Simulation summary

Sc₃Pt₂In in P4/mmm; DFT-r2SCAN; lattice constant a: 3.325 Å; lattice constant c: 10.51 Å; density: 9.143 g/cc; average nearest-neighbor distance ⟨dNN⟩: 2.873 Å
Na₂PdH₆ in Fm3̄m; DFT-r2SCAN; lattice constant a: 7.268 Å; density: 2.741 g/cc; average nearest-neighbor distance ⟨dNN⟩: 1.835 Å
Zr₄W in P1̄; DFT-PBEsol; lattice constant a: 3.392 Å; b-axis lattice constant: 5.771 Å; lattice constant c: 5.773 Å; density: 8.818 g/cc; average nearest-neighbor distance ⟨dNN⟩: 2.831 Å; average distance between W and its 8 nearest neighbours: 2.833 Å
Be₂PN₃ in Cmc2₁, uniaxially strained by +1.5% along [001]; DFT-r2SCAN; lattice constant a: 8.415 Å; b-axis lattice constant: 4.865 Å; lattice constant c: 4.633 Å; density: 3.188 g/cc; average nearest-neighbor distance ⟨dNN⟩: 1.661 Å; minimum first-shell distance around N: 1.609 Å [experiment: Be2PN3 (Cmc21): a = 8.461, b = 4.878, c = 4.569 Å (powder X-ray diffraction, on the paper's own axes)]
Ba₂Au₄ZnGaIn₂ in C222, +1% biaxial strain parallel to (001); DFT-r2SCAN; lattice constant a: 6.496 Å; b-axis lattice constant: 11.94 Å; lattice constant c: 6.394 Å; density: 9.559 g/cc; average nearest-neighbor distance ⟨dNN⟩: 2.898 Å; minimum first-shell distance around Ga: 2.737 Å
Fr₂Li₃I₅ in C2/m; DFT-r2SCAN; lattice constant a: 17.17 Å; b-axis lattice constant: 4.736 Å; lattice constant c: 11.05 Å; density: 4.495 g/cc; average nearest-neighbor distance ⟨dNN⟩: 3.018 Å; interaxial angle β in the conventional cell: 115.1 deg
Nb₆C₂ON₃ in Cm, +1.2% biaxial strain parallel to (001); DFT-r2SCAN; lattice constant a: 10.69 Å; b-axis lattice constant: 5.928 Å; lattice constant c: 5.187 Å; density: 7.441 g/cc; average nearest-neighbor distance ⟨dNN⟩: 2.093 Å; minimum first-shell distance around C: 2.074 Å
ordered Mg₀.₇₅Zn₀.₂₅Te in P4̄3m, +1.5% biaxial strain parallel to (111); DFT-r2SCAN; lattice constant a: 6.420 Å; density: 4.072 g/cc; average nearest-neighbor distance ⟨dNN⟩: 2.730 Å; minimum first-shell distance around Te: 2.677 Å; maximum distance from Te to its first-shell neighbors: 2.816 Å; out-of-plane strain normal to (111): -1.119 %
GaAlB₂N₄ in R3m, +1% biaxial strain parallel to (0001); DFT-r2SCAN; lattice constant a: 2.896 Å; lattice constant c: 28.22 Å; density: 4.238 g/cc; average nearest-neighbor distance ⟨dNN⟩: 1.667 Å; minimum first-shell distance around B: 1.512 Å; maximum distance from B to its first-shell neighbors: 1.520 Å
beta-gallium sesquioxide in C2/m; DFT-r2SCAN; lattice constant a: 12.26 Å; b-axis lattice constant: 3.039 Å; lattice constant c: 5.808 Å; density: 5.926 g/cc; average nearest-neighbor distance ⟨dNN⟩: 1.862 Å; interaxial angle β in the conventional cell: 103.8 deg [experiment: a = 4.982, c = 13.433 Å (298 K, on the paper's own axes), density 5.863 g/cm³ (β)]
β-cristobalite silicon(IV) oxide in I4̄2d, uniaxially strained by +1% along [110]; DFT-r2SCAN; lattice constant a: 4.994 Å; lattice constant c: 7.311 Å; density: 2.189 g/cc; average nearest-neighbor distance ⟨dNN⟩: 1.613 Å; minimum first-shell distance around Si: 1.613 Å; maximum distance from Si to its first-shell neighbors: 1.613 Å [experiment: unstrained SiO2 (hexagonal quartz-like): density 2.65 g/cm³; unstrained SiO2 (β-cristobalite, I-42d): a = 5.07, c = 7.17 Å]
PtPdNi₂Si₂ in P4mm, uniaxially strained by -1.6% along [001]; DFT-r2SCAN; lattice constant a: 3.564 Å; lattice constant c: 5.924 Å; density: 10.48 g/cc; average nearest-neighbor distance ⟨dNN⟩: 2.304 Å; minimum first-shell distance around Pt: 2.349 Å; maximum distance from Pt to its first-shell neighbors: 2.999 Å